A freestanding sheet of aluminium monoselenide was studied in DFT-PBEsol, where its electron affinity equals 3.57 eV.
Ta4NbTiC4 in C2/m was studied in DFT-PBE, where its formation energy from the elements equals -0.73 eV atom⁻¹.
Bi2O2Te in I4/mmm was studied in DFT-PBEsol, where its density equals 9.651 g cm⁻³, its mean nearest-neighbour (NN) spacing equals 2.549 Å, its unit-cell parameter a equals 3.969 Å, its c lattice constant equals 12.62 Å and its average Te-site bond length (20 nearest neighbors) equals 3.645 Å. As measured, it has a = 3.98, c = 12.7 Å (tetragonal layered).
In2Ga5As7 in R3m (+2% biaxial strain in the (0001) plane) was studied in DFT-PBE, where its strain perpendicular to the (0001) plane equals -0.912 %.
Within PW91, ZnZr2 in I4/mmm (on the lattice of AuZr2) is found to have a near-Fermi-level density of states (DOS, window half-width ≈ 0.2 eV) of 1.107 states/eV per atom and a Fermi-surface average of vF of 3.145 10⁵ m/s.
RuFe3C4 in R3 was studied in rSCAN, where its theoretical E_gap equals 0.27 eV.
Within SevenNet-0 (machine-learned potential), Si2GeO6 in C2 (+1.5% biaxial strain in the (001) plane) is found to have a cell volume per atom of 14.0 Å³ per atom.
Ga3B2P5 in R3m was studied in DFT-PBE, where its me* equals 0.35 mₑ.
Within revTPSS, tetragonal lead titanium oxide (-0.8% biaxial strain in the (001) plane) is found to have a cell volume per atom of 12.3 Å³ per atom. Experimentally, unstrained PbTiO3 (P4mm) has a volume of 12.67 Å³/atom (158 K, diffraction).
Mn3Cu3O8 in R-3m was studied in DFT-r2SCAN, where its maximum local spin moment equals 3.310 μB.
PbSi5C6 in P3m1 was studied in DFT (LDA) (remark: doubtful: it includes the strain energy of another functional's geometry), where its formation energy from the elements equals 0.18 eV atom⁻¹.
Within DFT (LDA), Y2Al3BN6 in Cm (remark: doubtful) is found to have a me* of 1.08 mₑ.
6H-SiC in P63mc (started as P63mc (form 1)) was studied in DFT-HSE06, where its theoretical E_gap equals 2.97 eV. In the lab, it shows a band gap of 2.86 eV (6H, 298 K, indirect).
vacancy-ordered double perovskite caesium hexachloroplatinate was studied in DFT-PBEsol, where its theoretical smallest direct gap equals 1.925 eV. Measurements on it find an optical gap of 2.16 eV (powder).
Within rVV10, SnGeSe2 in Pmc2_1 is found to have a unit-cell parameter a of 4.088 Å, a b lattice parameter of 4.559 Å, a c lattice constant of 11.56 Å, a density of 5.386 g cm⁻³ and a mean nearest-neighbour (NN) spacing of 2.665 Å.
W2S3Se in Cm (at 3 GPa) was studied in PBE+D3(BJ), where its cell volume per atom equals 17.2 Å³ per atom.
Within PET-MAD-S 1.6+D3(BJ) (machine-learned potential), hafnium(IV) selenide in Pa-3 is found to have a G_VRH of 41.47 GPa, an aggregate Young's modulus Y (VRH) of 109.5 GPa and an energy relative to the 1T phase of 267.9 meV per atom.
Within PET-OMAD-S (machine-learned potential), 2H delafossite copper(I) aluminate (at 8 GPa) is found to have a cell volume per atom of 9.5 Å³ per atom. As measured, CuAlO2 (P63/mmc) at ambient pressure has a volume of 9.99 Å³/atom (diffraction).
Na2SeO in P-6m2 (at 5 GPa) was studied in DFT (LDA), where its cell volume per atom equals 15.8 Å³ per atom.
wurtzite GaSb in P63mc (-1.5% uniaxial strain along [0001]) was studied in MACE-MPA-0+D3(BJ) (machine-learned potential) (remark: without LO-TO splitting), where its highest optical phonon frequency at Γ equals 218 cm-1. In experiments on unstrained GaSb (zinc blende, F-43m), the highest zone-centre phonon is 225.6 cm⁻¹ (Raman scattering).
Hg2Zn2TeSe3 in Fmm2 (on the lattice of Cd2Zn2TeSe3) was studied in PET-OMat-S (machine-learned potential), where its lowest optical phonon frequency at Γ (imaginary shown as negative) equals 25.84 cm-1.
Within SevenNet-0 (machine-learned potential), Ge3Si5 in Amm2 (-1% biaxial strain in the (100) plane) is found to have a cell volume per atom of 21.2 Å³ per atom.
Within DFT-PBE, WRh3 in P6_3/mmc (-2% biaxial strain in the (0001) plane) is found to have a near-Fermi-level density of states (DOS, window half-width ≈ 0.2 eV) of 0.776 states/eV per atom and a mean biaxial stress (tension positive) of -12.07 GPa.
Within DFT-PBE, YSc2N3 in P-3m1 (-1% uniaxial strain along [0001]) is found to have a cell volume per atom of 12.5 Å³ per atom.
Within DFT-r2SCAN, β-manganese(II) pyrovanadate (+3% biaxial strain in the (100) plane) is found to have a maximum local spin moment of 4.387 μB, an energy difference ΔE with respect to the unstrained lattice of 11.12 meV per atom and a mean biaxial stress (tension positive) of 4.877 GPa. In the lab, unstrained Mn2V2O7 (alpha, triclinic, P-1) shows an ordered moment of 5.19 μB (single crystal, for Mn, 4 K, single-crystal neutron diffraction refinement).
Within DFT-r2SCAN, Ni4GeSi3 in Pm (+1.6% biaxial strain in the (001) plane) is found to have a near-Fermi-level density of states (DOS, window half-width ≈ 0.2 eV) of 0.265 states/eV per atom.
Within DFT-PBEsol, TiMoN2 in P-3m1 (at 5 GPa) is found to have a unit-cell parameter a of 2.818 Å, a c lattice constant of 5.510 Å, a density of 7.531 g cm⁻³, a mean nearest-neighbour (NN) spacing of 2.118 Å, a shortest N–X distance (X in the first shell) of 2.103 Å and a largest N–ligand distance in the first coordination shell of 2.161 Å.
Co4GeSi3 in R3 (-1% uniaxial strain along [11-20]) was studied in DFT-r2SCAN, where its cell volume per atom equals 10.8 Å³ per atom.
Within DFT-PBEsol, CdZnSe2 in R3m is found to have a theoretical smallest direct gap of 0.601 eV. As measured, CdZnSe2 (alloy, F-43m) has a band gap of 2.1 eV (experimental value quoted from Adachi's 2009 compilation).
Fe4Co3Pt in Cmmm (+2% uniaxial strain along [010], other dimensions held) was studied in DFT-PBE, where its magnetic moment per atom equals 2.14 μB/atom.
Within optB88-vdW, FeCo2Ni in P4/mmm is found to have a cell volume per atom of 11.0 Å³ per atom.
Within PBE+D3(BJ), HfTiBr5Cl3 in P1 (-1.5% biaxial strain in the (001) plane) (remark: doubtful) is found to have an orientationally averaged effective hole mass (harmonic average) of 1.474 mₑ.